First-principles data

IrRhGe2 (P21/c) (2 + 2 superlattice) was studied in hybrid DFT (HSE06), where its volume equals 15.1 Å³ per atom.
Within DFT (LDA), tetragonal Al-Sn-Bi compound Al2SnBi2 (I4/mmm) is found to have a reflectance at 589 nm of 81.31 %, a refractive index at 589 nm of 1.844, an extinction coefficient at 589 nm of 5.601, a refractive index at 193 nm of 0.374 and an extinction coefficient at 193 nm of 2.025.
A two-dimensional crystal of CaMgSbI (bilayer, 180° twist, I on top of Ca) was studied in PET-OMat-S+D3(BJ) (machine-learned potential), where its binding energy of the two layers equals 0.205 J/m².
rhombohedral vanadium cobalt iridium silicide VCoIrSi3 (R3m) (superlattice, 1/1 stacking) was studied in DFT (r2SCAN), where its density equals 7.534 g/cm³, its mean distance to the nearest neighbour equals 2.354 Å, its lattice constant a equals 3.906 Å, its lattice constant c equals 19.33 Å, its mean distance from Co to its 8 nearest neighbours equals 2.360 Å and its mean distance from Ir to its 8 nearest neighbours equals 2.443 Å.
Within DFT (r2SCAN), PdNiIn2Bi (P3m1) is found to have a density of states within about 0.4 eV of the Fermi level of 0.472 states/eV per atom.
Within DFT (r2SCAN), orthorhombic indium monosulfide (InS) (Pnnm) is found to have an onset of strong absorption (10 per μm) of 2.367 eV, a reflectance at 589 nm of 30.25 %, a refractive index at 589 nm of 3.443, an extinction coefficient at 589 nm of 0.071, a refractive index at 193 nm of 1.779 and an extinction coefficient at 193 nm of 1.847.
Within hybrid DFT (HSE06), tetragonal Ta-V compound Ta2V (P4/mmm) is found to have a density of states within about 0.4 eV of the Fermi level of 1.180 states/eV per atom.
orthorhombic Sc6AsPS4 (Pmmn) (superlattice, 2/2 stacking) was studied in BEEF-vdW, where its density of states within about 0.4 eV of the Fermi level equals 0.468 states/eV per atom.
trigonal Ti4Sn2CP (P-3m1) (superlattice, 1/1 stacking) was studied in PET-OMat-S (machine-learned potential), where its bulk modulus equals 120 GPa.
orthorhombic Sc3SiS2 (Immm) was studied in DFT (LDA), where its density of states within about 0.4 eV of the Fermi level equals 0.344 states/eV per atom.
trigonal TaNbPt2Se6Te2 (P3m1) (superlattice, 1/1 stacking) was studied in HSE06+D3(BJ), where its computed band gap equals 0.00 eV.
tetragonal Pt-Al compound Pt2Al (I4/mmm) was studied in optPBE-vdW, where its formation energy equals -0.82 eV per atom. Measurements on Pt2Al (Pmma) find a formation enthalpy of -264 kJ/mol (quoted from the de Boer 1988 and Pretorius 1991 compilations).
tetragonal Cu-Au-Sn compound CuAuSn (I4/mmm) was studied in MACE-MPA-0 (machine-learned potential), where its formation energy equals -0.09 eV per atom.
Within DFT-PBEsol, tetragonal Cr-Fe-Ni compound CrFeNi8 (P4/m) (superlattice, 1/1 stacking) (remark: doubtful) is found to have a density of states within about 0.4 eV of the Fermi level of 1.370 states/eV per atom, a spin polarisation near the Fermi level of -29.87 % and a largest spin moment on one atom of 2.586 μB.
orthorhombic hafnium titanium germanide HfTiGe4 (Amm2) was studied in PET-MAD-S 1.6 (machine-learned potential), where its volume equals 16.9 Å³ per atom.
cubic perovskite lead metastannate was studied in HSE06@PBE, where its computed band gap equals 3.09 eV. Experimentally, PbSnO3 (Fd-3m) has a band gap of 2.8 eV (powder, UV-vis diffuse reflectance).
Within DFT-PBEsol, orthorhombic Ag-Sn compound Ag5Sn (Cmmm) is found to have a reflectance at 589 nm of 74.45 %, a refractive index at 589 nm of 1.255 and an extinction coefficient at 193 nm of 1.482.
Within N12, monoclinic AgLaPdPtAl2 (P2/m) (superlattice, 1/1 stacking) is found to have a formation energy of -0.75 eV per atom.
cubic Ta-Co compound TaCo2 (Fd-3m) was studied in DFT (LDA), where its density of states within about 0.4 eV of the Fermi level equals 1.428 states/eV per atom and its largest spin moment on one atom equals 0.000 μB.
Within DFT-PBEsol, TiMoCu (P4/nmm) is found to have a density of states within about 0.4 eV of the Fermi level of 0.574 states/eV per atom.
Within LDA+U, CsCl-type NdHg (remark: doubtful: the run may have ended in a false, metastable or unconverged electronic or spin state) is found to have a volume of 27.9 Å³ per atom. When it is measured, the volume is 26.98 Å³/atom (diffraction).
tetragonal Cr-Ni compound CrNi3 (P4/mmm) was studied in PET-OMat-S (machine-learned potential), where its formation energy equals 0.02 eV per atom.
Within r2SCAN+SOC, orthorhombic V-Rh compound VRh (Cmmm) is found to have a density of states within about 0.4 eV of the Fermi level of 0.752 states/eV per atom.
Within PET-OMat-S (machine-learned potential), monoclinic barium molybdenum tungsten oxide Ba2MoWO8 (P2/c) (superlattice, 2/2 stacking) is found to have a volume of 17.6 Å³ per atom.
tetragonal cobalt manganese gallium silicide Co4Mn2GaSi (P4/mmm) (superlattice, 1/1 stacking) was studied in DFT (r2SCAN), where its magnetic moment equals 1.13 μB per atom.
Within DFT (r2SCAN), tetragonal HfTiZr2Ta4Ge4 (P4mm) (superlattice, 2/2 stacking) is found to have a formation energy of -0.64 eV per atom.
orthorhombic Ta-Co-Cu compound TaCoCu2 (Pmmn) was studied in SevenNet-0 (machine-learned potential) (remark: doubtful: it relaxed to a cell whose proportions differ from the given one's by over 8%), where its formation energy equals -0.03 eV per atom.
Within OFR2, Co2PtNi3 (P3m1) (remark: doubtful: it includes the strain energy of another functional's geometry) is found to have a formation energy of 0.06 eV per atom.
Within DFT (LDA), tetragonal Zr-Ti-Mn-Rh compound Zr2Ti2Mn3Rh (P4/mmm) (superlattice, 4/4 stacking) (remark: doubtful: the result may owe much to the strain of another method's geometry) is found to have a largest spin moment on one atom of 2.383 μB.
tetragonal barium zirconium niobium oxide Ba2ZrNbO6 (P4/mmm) (superlattice, 1/1 stacking) was studied in PBEsol+DMFT, where its largest lasting moment of a d shell in the paramagnet equals 0.358 μB, its largest instantaneous moment of a d shell equals 1.471 μB and its mass enhancement of the quasiparticles equals 1.353.
Within DFT (r2SCAN), a two-dimensional crystal of tin zinc sulfide SnZnS2 (bilayer, 0° twist, S atop S) (remark: doubtful) is found to have a work function of 3.25 eV.
Zr2HfGeO8 (I-4) (1 + 1 superlattice) was studied in DD-RSH-CAM, where its median energy of the optical transitions equals 11.68 eV.